Simulation summary

orthorhombic Ge2SSe (space group Pmn2_1), -1.5% uniaxial strain along [100], other dimensions held by PW91 -> theoretical band gap 0.61 eV; vs observed: unstrained Ge2SSe (alloy, Pnma): band gap = 1.28 eV (optical absorption)
cubic CdBe3Te4 (space group P-43m) by HSE06@PBE -> theoretical band gap 2.52 eV
Cs2LiGaH4F2 (space group C2/m), -1% uniaxial strain along [001] by PBEsol -> theoretical band gap 2.34 eV
orthorhombic SnGe3O8 (space group Immm) by WC -> theoretical band gap 1.17 eV
rhombohedral LiBiO3 (space group R-3), on the lattice of LiNbO3 by revPBE -> theoretical band gap 1.63 eV; vs observed: unstrained LiBiO3 (Pccn): optical gap = 1.8 eV (diffuse reflectance)
monoclinic Pb6S5Se (space group C2/m) by LDA (VWN) -> theoretical band gap 0.29 eV
trigonal Sn5S8Se2 (space group P-3m1), P-3m1 order with 10% unlike pairs by PBE+D3(BJ) -> theoretical band gap 0.79 eV; vs observed: SnS1.6Se0.4 (alloy, P-3m1): band gap = 1.9 eV (300 K, piezoreflectance)
monoclinic ZnAl6SnN8 (space group Pm), -3% uniaxial strain along [010] by HSE06@PBE -> theoretical band gap 3.46 eV
orthorhombic B3PAs2 (space group Imm2), +2.4% biaxial strain in the (100) plane, other dimensions held by HSE06@PBE -> theoretical band gap 1.68 eV
pyrochlore Bi2Ru2O7 by AM05 -> theoretical band gap 0.00 eV
hexagonal WSi2 (space group P6222) by HSE06 -> theoretical band gap 0.44 eV; vs observed: WSi2 (hexagonal, P6222): band gap = 0.4 eV (film, resistivity vs temperature)
B20 OsSi by B3LYP -> theoretical band gap 1.54 eV; vs observed: band gap = 0.34 eV (cubic)
rhombohedral BiSb3Te6 (space group R3m), -3.6% uniaxial strain along [1-100], other dimensions held by PBE+D3 -> theoretical band gap 0.00 eV; vs observed: unstrained BiSb3Te6 (alloy, R-3m): band gap = 0.17 eV (FTIR absorption edge)
hexagonal InGaSSe (space group P-6m2), -1% biaxial strain in the (0001) plane by HSE06@PBE -> theoretical band gap 1.50 eV
theta-Al2O3, +1% uniaxial strain along [010], other dimensions held by PBEsol -> theoretical band gap 4.25 eV; vs observed: unstrained Al2O3 (θ, C2/m): band gap = 7.4 eV
AlBN2 (space group P-6m2) by rVV10 -> theoretical band gap 2.29 eV